Simulation summary

[DFT-PBE] CoPd3GeSi3 (space group Pm, monoclinic), pressure: 8 GPa: calculated energy band gap = 0.00 eV
[DFT-PBEsol] indium monoselenide (space group P6_3/mmc, hexagonal) (remark: doubtful): mean Fermi velocity ⟨vF⟩ = 6.733 10⁵ m/s
[DFT-r2SCAN] Co2Ni3Si10 (space group Immm, orthorhombic), under uniaxial strain of +3% in the [100] direction: total energy per atom referenced to zero strain = 7.992 meV per atom, uniaxial stress σ (positive in tension) = 6.868 GPa
[DFT-PBEsol] magnesium scandium sulfide thiospinel, +3% biaxial strain parallel to (001): total energy per atom referenced to zero strain = 7.448 meV per atom, avg. in-plane stress (+ = tension) = 1.849 GPa
[DFT-r2SCAN] 2H-elemental silver, (0001) plane strained biaxially by -3.6%, remaining dimensions unchanged: electronic DOS in a window of about ±0.2 eV centered on the Fermi energy = 0.266 states/eV per atom, mean Fermi velocity ⟨vF⟩ = 14.20 10⁵ m/s, avg. in-plane stress (+ = tension) = -11.33 GPa
[PBE+D3(BJ)] In4SeS3 (space group P-3m1), P-3m1 order with 0% unlike pairs: ΔE vs. P3m1 order = -0.290 meV per atom
[DFT-PBEsol] KLaTi2O6 (space group Amm2, orthorhombic), under uniaxial strain of +2% in the [100] direction (remark: doubtful): directionally averaged hole effective mass (harmonic mean) = 1.155 m0
[PBE+U] KCoZr2F11 (space group C2/m): cell parameter a = 9.440 angstrom, lattice parameter b = 7.067 angstrom, c-axis lattice parameter = 7.824 angstrom, angle between the a and c axes of the conventional cell = 114.9 degrees
[DFT (LDA)] TiBiFe2O6 (space group R3) (remark: not the ground state): net spin moment = 0.90 μ_B/atom
[DFT-r2SCAN] ordered Pb3HgS1.5Se2.5 (space group Pm, monoclinic): enthalpy of formation = -0.54 eV per atom
[DFT-PBE] ordered MoSe0.5S1.5, sheet (remark: doubtful): ionization potential = 5.55 eV
[DFT-r2SCAN] fcc iron (remark: not the ground state; doubtful): volume = 12.1 Å3/atom; vs experimental value: volume = 11.89 Å³/atom (diffraction)
[PET-OMAD-S (machine-learned potential)] Au3Cl2Br (space group I4/mmm, tetragonal): volume = 21.0 Å3/atom
[DFT-PBEsol] chromium mononitride (space group I4/mmm, tetragonal), under uniaxial strain of -2.4% in the [110] direction: net spin moment = 0.00 μ_B/atom
[DFT-PBEsol] chalcopyrite copper gallium selenide: volume = 21.5 Å3/atom; vs experimental value: volume = 21.76 Å³/atom (293 K, diffraction)
[DFT-PBE] Pb4SSeTe2 (space group Pmm2), -1.6% biaxial strain in the (001) plane: longest S–neighbour distance in the first coordination sphere = 3.149 angstrom, strain component in the direction normal to (001) = 1.217 %
[PET-OMAD-S+D3(BJ) (machine-learned potential)] Ca4SbI5 (space group I4/mmm) (remark: without LO-TO splitting): highest optical phonon frequency at Γ = 206 1/cm
[DFT-PBEsol] Ti2Ag (space group I4/mmm, tetragonal), pressure: 3 GPa: cell parameter a = 2.864 angstrom, c-axis lattice parameter = 11.83 angstrom, density = 6.971 g/cm³, nearest-neighbor distance averaged over all atoms = 2.787 angstrom, shortest Ti–X distance (X in the first shell) = 2.749 angstrom, longest Ti–neighbour distance in the first coordination sphere = 2.865 angstrom; vs experimental value: Ti2Ag (MoSi2 type (C11b), I4/mmm) at ambient pressure: a = 2.95 Å
[DFT-PBE] WTi3Si4 (space group Pmm2, orthorhombic): cell parameter a = 2.993 angstrom, lattice parameter b = 8.171 angstrom, c-axis lattice parameter = 4.878 angstrom, density = 6.122 g/cm³, nearest-neighbor distance averaged over all atoms = 2.629 angstrom
[PET-OMat-S (machine-learned potential)] CaHoPd2 (space group Fm-3m), +1.5% biaxial strain in the (001) plane (remark: not the ground state): total energy per atom referenced to zero strain = 3.426 meV per atom, avg. in-plane stress (+ = tension) = 1.694 GPa
[vdW-DF-cx] AlBN2 (space group C2/m) (remark: doubtful: it includes the strain energy of another functional's geometry): enthalpy of formation = -1.02 eV per atom
[rVV10] MoNbTe4 (space group P-6m2): enthalpy of formation = -0.27 eV per atom
[PET-OMAD-S (machine-learned potential)] B2 RuTi (space group Pm-3m): volume = 14.1 Å3/atom; vs experimental value: volume = 14.47 Å³/atom (diffraction)
[DFT-PBEsol] rh-indium(III) oxide, [0001] axis strained by +3%, remaining dimensions unchanged: calculated energy band gap = 0.98 eV; vs experimental value: unstrained In2O3 (corundum type, R-3c): band gap = 3.0 eV (approximate)